DFT results

When ThMn12-type Be<sub>12</sub>Ti is calculated with DFT-PBE, the mean atomic volume is 8.7 Å³ per atom. When RuCuAl (F-43m) is calculated with DFT-PBE, the mean atomic volume is 15.2 Å³ per atom. When Al<sub>3</sub>PAsSb (P3m1) is calculated with DFT-PBEsol, the mean atomic volume is 24.0 Å³ per atom. We ran WC on Pb2SSe (Pmm2) (-0.5% uniaxial strain along [010]) (remark: doubtful) and found that its mean atomic volume is 27.5 Å³ per atom. When ZrS2 (I41/amd) is calculated with DFT-r2SCAN, the mean atomic volume is 24.1 Å³ per atom. We ran DFT-PBE on NaAgPdH4 (P42/mmc) and found that its mean atomic volume is 11.8 Å³ per atom. When In<sub>4</sub>Al<sub>2</sub>As<sub>5</sub>Sb (Cm) (+2% equibiaxial strain in (100)) is calculated with DFT-PBEsol, the mean atomic volume is 27.9 Å³ per atom. We ran DFT-PBEsol on Ba<sub>2</sub>Mn<sub>2</sub>OSe<sub>2</sub>F<sub>2</sub> (I4/mmm) ((101)-layered antiferromagnetic order) and found that its mean atomic volume is 19.1 Å³ per atom. When AlB<sub>3</sub>N<sub>4</sub> (Imm2) is calculated with r2SCAN+D3(BJ), the mean atomic volume is 10.3 Å³ per atom. We ran SevenNet-l3i5 (machine-learned potential) on W<sub>7</sub>Mo (C2/m) (-1.6% strain applied along the [010] axis) and found that its mean atomic volume is 16.1 Å³ per atom. We ran DFT-PBEsol on Fe<sub>7</sub>CoMnNi<sub>5</sub> (P4mm) (remark: doubtful) and found that its mean atomic volume is 10.6 Å³ per atom. When Ti<sub>3</sub>CrMo<sub>2</sub>N<sub>6</sub> (P-6) (-1.5% equibiaxial strain in (0001)) is calculated with SevenNet-0 (machine-learned potential), the mean atomic volume is 10.4 Å³ per atom. When HfSiO<sub>4</sub> (Cmmm) (+1.5% strain applied along the [001] axis) is calculated with PET-OMat-S (machine-learned potential), the mean atomic volume is 10.4 Å³ per atom. In the lab, unstrained HfSiO4 (I41/amd) shows a volume of 10.73 Å³/atom (diffraction). When Pb4SnS5 (I4/mmm) is calculated with DFT-PBEsol, the mean atomic volume is 25.2 Å³ per atom. When SnGe3Si2N8 (Pm) (-0.8% uniaxial strain along [010]) is calculated with SevenNet-0 (machine-learned potential), the mean atomic volume is 12.6 Å³ per atom. When HfNbTi<sub>2</sub>O<sub>8</sub> (P-4m2) is calculated with MACE-MPA-0 (machine-learned potential), the mean atomic volume is 10.7 Å³ per atom. We ran DFT-PBEsol on Mg<sub>3</sub>ZnO<sub>4</sub> (Cmmm) and found that its mean atomic volume is 9.4 Å³ per atom. We ran SevenNet-0+D3(BJ) (machine-learned potential) on BiSbS<sub>2</sub>I<sub>2</sub> (Pmn2<sub>1</sub>) (+0.5% strain applied along the [100] axis) and found that its mean atomic volume is 29.5 Å³ per atom. When PbGeSi (P3m1) is calculated with DFT-PBEsol, the mean atomic volume is 27.0 Å³ per atom. We ran DFT-PBEsol on rock-salt InN (Fm-3m) (+0.8% biaxial strain in the (001) plane) and found that its mean atomic volume is 12.6 Å³ per atom. In experiments on unstrained InN (P63mc), the volume is 15.39 Å³/atom (diffraction). We ran DFT-PBEsol on WCoCuAl (P4mm) (+2% uniaxial strain along [100]) and found that its mean atomic volume is 12.6 Å³ per atom. When Al<sub>2</sub>AsBi (P3m1) is calculated with DFT (LDA), the mean atomic volume is 26.3 Å³ per atom. When In2GaP3 (I-4m2) (-2% biaxial strain in the (110) plane) is calculated with PET-MAD-S 1.6 (machine-learned potential), the mean atomic volume is 23.3 Å³ per atom. We ran Stillinger-Weber (force field) on CdZn<sub>4</sub>S<sub>4</sub>Te (R3m) and found that its mean atomic volume is 22.6 Å³ per atom. We ran DFT-PBEsol on Pb<sub>3</sub>SiGe<sub>4</sub> (P3m1) and found that its mean atomic volume is 28.7 Å³ per atom. We ran DFT-r2SCAN on CuPt-ordered In<sub>2</sub>PAs and found that its mean atomic volume is 27.0 Å³ per atom. We ran MACE-MPA-0 (machine-learned potential) on AlPO<sub>4</sub> (I-4) and found that its mean atomic volume is 16.4 Å³ per atom. In the lab, AlPO4 (P3221) shows a volume of 12.88 Å³/atom (298 K, diffraction). We ran DFT-PBEsol on InGaN<sub>2</sub> (Cm) and found that its mean atomic volume is 13.3 Å³ per atom. When PdSe (Fm-3m) is calculated with DFT-PBE, the mean atomic volume is 18.5 Å³ per atom. In the lab, PdSe (P42/mbc) shows a volume of 19.50 Å³/atom (153 K, diffraction). We ran MACE-MPA-0+D3(BJ) (machine-learned potential) on GaAlAsSb (P3m1) and found that its mean atomic volume is 25.5 Å³ per atom. When LiBSe<sub>2</sub> (Cm) is calculated with AM05 (remark: doubtful: it relaxed to a cell whose proportions differ from the given one's by over 8%), the mean atomic volume is 22.1 Å³ per atom. We ran TPSS on marcasite-type RuTe2 (Pnnm) (+2.4% uniaxial strain along [100]) and found that its mean atomic volume is 23.4 Å³ per atom. Experiment gives unstrained RuTe2 (Pnnm) a volume of 22.66 Å³/atom (diffraction).